Experiment gives MnSi (P213) a formation enthalpy of -58.62 kJ/mol. We ran DFT-PBEsol on MnSi (manganese silicide) (space group Pm-3m) and found that its E_f is -0.4 eV per atom.
Experimentally, unstrained HfSiO4 (I41/amd) has a volume of 10.73 Å³/atom (diffraction). When HfSiO4 (hafnium orthosilicate) (space group Fmmm) (uniaxially strained by -2.4% along [010]) is calculated with MACE-MPA-0 (machine-learned potential), the volume is 24 Å3/atom.
When scheelite-type NaO4I (space group I41/a) (ε_biax = +3% in the (001) plane, all other strains zero) is calculated with GLLB-SC (remark: doubtful), the directional harmonic mean hole mass ⟨1/mh*⟩⁻¹ is 4.660 m_0.
When CeVO4 (space group I41/amd) (+1.6% biaxial strain in the (100) plane) is calculated with DFT-r2SCAN, the net magnetization is 0.2 μB per atom.
When ZrSiC2 (space group P3m1) is calculated with DFT-PBE, the volume is 13 Å3/atom.
We ran DFT (LDA) on B1 yttrium monoselenide ((001)-plane biaxial strain: -2.4%) and found that its lowest optical phonon frequency at Γ (imaginary shown as negative) is 211.6 1/cm.
When HfSi7C8 (space group P3m1) is calculated with RPBE, the directional harmonic mean hole mass ⟨1/mh*⟩⁻¹ is 0.829 m_0.
We ran DFT (LDA) on WZrN (space group Cm) (keeping the TiWN lattice) and found that its mean density of states in a window of roughly ±0.2 eV centred on EF is 0.301 states/eV per atom.
We ran BLYP on ZrMo3N4 (space group P2/m) and found that its lowest optical phonon frequency at Γ (imaginary shown as negative) is -151.3 1/cm.
We ran DFT-PBE on CrInCN (space group P4/mmm) and found that its mean density of states in a window of roughly ±0.2 eV centred on EF is 0.500 states/eV per atom, its avg. Fermi velocity vF is 3.766 10⁵ m/s, its DOS spin polarization near EF is 53.53 % and its highest spin moment of any atom is 2.613 μ_B.
When MoCr2O9 (space group P4/mmm) is calculated with CHGNet 0.3.0 (machine-learned potential), the lowest optical phonon frequency at Γ (imaginary shown as negative) is -375.1 1/cm.
We ran PET-OMAD-S (machine-learned potential) on zinc-blende SiGe (ε_biax = -2.25% in the (001) plane, all other strains zero) and found that its lowest optical phonon frequency at Γ (imaginary shown as negative) is 421.3 1/cm.
When B2 NiSi (space group Pm-3m) is calculated with SCAN, the mean density of states in a window of roughly ±0.2 eV centred on EF is 0.259 states/eV per atom and the avg. Fermi velocity vF is 6.978 10⁵ m/s.
We ran DFT-HSE06 on Ga2NBr (space group P-6m2) and found that its calculated VBM–CBM gap is 1.1 eV.
When calcite-type gallium orthoborate (space group R-3c) (under uniaxial strain of -1.5% in the [1-100] direction, other dimensions fixed) is calculated with DFT-PBEsol, the electron effective mass is 0.60 m_0.
We ran RPBE on a 2D sheet of TiSe2 (titanium(IV) selenide) and found that its E_vac − EF is 5.3 eV.
We ran r²SCAN+SOC on Tc2ThSi2 (space group I4/mmm) (ε_biax = +1.6% in the (001) plane, all other strains zero) and found that its mean density of states in a window of roughly ±0.2 eV centred on EF is 0.799 states/eV per atom and its mean in-plane normal stress in the tension-positive convention is 5.208 GPa.
We ran SevenNet-l3i5 (machine-learned potential) on CuCo (space group P-6m2) and found that its elastic constant C44 is 53.61 GPa, its VRH Poisson's ratio is 0.347, its longitudinal sound velocity vl (polycrystalline) is 5.697 km s⁻¹, its shear sound speed (polycrystalline) is 2.755 km s⁻¹ and its Debye temperature from elastic constants is 409.2 K.
Experimentally, unstrained YB2 (P6/mmm) has a volume of 12.12 Å³/atom (diffraction). When AlB2-type yttrium diboride (uniaxially strained by -3% along [11-20]) is calculated with DFT-PBEsol, the volume is 12 Å3/atom.
We ran PBE+U on Co2CdB2O7 (space group R3c) and found that its cell length a is 4.962 Å and its c lattice constant is 47.12 Å.
When Ga2InPAs2 (space group P3m1) (uniaxially strained by -1.2% along [1-100]) is calculated with DFT-PBE, the cell length a is 4.074 Å, the c lattice constant is 10.14 Å, the volumetric mass density is 4.916 g cm⁻³, the nearest-neighbor distance averaged over all atoms is 2.467 Å, the shortest center-to-vertex distance in the P coordination polyhedron is 2.391 Å and the maximum first-shell P–neighbour separation r_max is 2.476 Å.
When Mo2W2S3Te5 (space group Pm) ((001)-plane biaxial strain: -1.2%) is calculated with PBE0@PBE, the calculated minimum direct band gap is 1.584 eV.
When Sn3GeSi2N8 (space group C2) is calculated with WC, the electron effective mass is 0.19 m_0.
We ran DFT-PBE on PbCsBrCl2 perovskite (space group P4/mmm) (under uniaxial strain of +2.25% in the [001] direction, other dimensions fixed) and found that its electron effective mass is 0.24 m_0.